First-principles data

Crystal & Space group & Case & Method & Volume [Å³/atom] & experimental value \\
\hline
tetragonal V8Au & I4/mmm, tetragonal & (001) plane strained biaxially by -1% & PBEsol & 13.2 & - \\
monoclinic CuCdAlSe3 & Cm, monoclinic & - & LDA & 22.8 & - \\
cubic MgTiPdIn & F-43m, cubic & - & OFR2 & 17.3 & - \\
orthorhombic Ga2BP3 & Imm2, orthorhombic & - & optB88-vdW & 17.6 & - \\
AgMg3Zn2 & Amm2 & - & LDA & 16.5 & - \\
tetragonal LuAg2GaS4 & I-4, tetragonal & - & HSE06 & 24.0 & - \\
orthorhombic CuZn2Ga & Pmm2, orthorhombic & - & PBEsol & 13.7 & - \\
trigonal Sn2SiC & P3m1, trigonal & - & r2SCAN & 19.5 & - \\
SrPtZn & P-6m2 & - & r²SCAN+SOC & 23.7 & - \\
rhombohedral Sr2SSe & R-3m, rhombohedral & - & AM05 & 28.5 & - \\
K2S & Fm-3m & +2% uniaxial strain along [111] & WC & 33.0 & unstrained K2S (Fm-3m): volume 33.65 Å³/atom (diffraction) \\
monoclinic In3Al3P5Bi & Cm, monoclinic & - & r2SCAN & 24.7 & - \\
trigonal TiMoS3Se & P3m1, trigonal & +2.25% axial strain in the [11-20] direction & r²SCAN+D3(BJ) & 19.3 & - \\
tetragonal InGa2Sb3 & I-4m2, tetragonal & - & SCAN+rVV10 & 30.4 & - \\
Mg4BiSbN6 & Cm & - & PET-MAD-S 1.6 (machine-learned potential) & 14.1 & - \\
monoclinic K3Sc3Se2STe3 & Cm, monoclinic & - & r2SCAN & 28.6 & - \\